DFT results

Fe2P-type Pt2Ge (P-62m), compare: structure by DFT-LDA -> volume V calculated within the local density approximation (LDA) 14.92 Å3/atom, formation energy in the local density approximation -0.368 eV atom⁻¹
BaAl2 (Fd-3m), compare: elements by DFT-LDA -> volume V calculated within the local density approximation (LDA) 23.95 Å3/atom, formation energy in the local density approximation -0.286 eV atom⁻¹
NiIrZn₂ (Fm3̄m, no. 225), compare: structure by DFT-LDA -> volume V calculated within the local density approximation (LDA) 12.19 Å3/atom, formation energy in the local density approximation -0.224 eV atom⁻¹
LuHg8Ga (R-3m), compare: mixture by DFT-LDA -> volume V calculated within the local density approximation (LDA) 21.33 Å3/atom, formation energy in the local density approximation -0.118 eV atom⁻¹
Mg₆PdAl₂ (P6̄2m, no. 189), compare: mixture by DFT-LDA -> volume V calculated within the local density approximation (LDA) 18.66 Å3/atom, formation energy in the local density approximation -0.195 eV atom⁻¹
Na₂CaSiO₄ (P2₁3, no. 198), compare: mixture by DFT-LDA -> volume V calculated within the local density approximation (LDA) 12.18 Å3/atom, formation energy in the local density approximation -2.744 eV atom⁻¹; vs lab value: volume 13.08 Å³/atom (diffraction)
K₃Na₃(NO₂)Br₅ (P1, no. 1), compare: mixture by DFT-LDA -> volume V calculated within the local density approximation (LDA) 24.09 Å3/atom, formation energy in the local density approximation -1.514 eV atom⁻¹
TiS (P63/mmc), compare: structure by DFT-LDA -> volume V calculated within the local density approximation (LDA) 13.92 Å3/atom, formation energy in the local density approximation -1.671 eV atom⁻¹; vs lab value: volume 15.18 Å³/atom (diffraction), formation enthalpy -271.96 kJ/mol (NiAs type, 298 K)
ordered Hf₀.₂₅Zr₀.₇₅ (Pm3̄m, no. 221), compare: mixture by DFT-LDA -> volume V calculated within the local density approximation (LDA) 21.35 Å3/atom, formation energy in the local density approximation 0.049 eV atom⁻¹
TiNiB (Cmcm, no. 63), compare: mixture by DFT-LDA -> volume V calculated within the local density approximation (LDA) 9.95 Å3/atom, formation energy in the local density approximation -0.744 eV atom⁻¹
Na₂Sn₂O₃ (I2₁3, no. 199), compare: mixture by DFT-LDA -> volume V calculated within the local density approximation (LDA) 15.36 Å3/atom, formation energy in the local density approximation -1.594 eV atom⁻¹
Na₃PO₄ (Pmn2₁, no. 31), compare: structure by DFT-LDA -> volume V calculated within the local density approximation (LDA) 12.94 Å3/atom, formation energy in the local density approximation -2.427 eV atom⁻¹; vs lab value: Na3PO4 (P-421c): formation enthalpy -457 kcal/mol (298 K)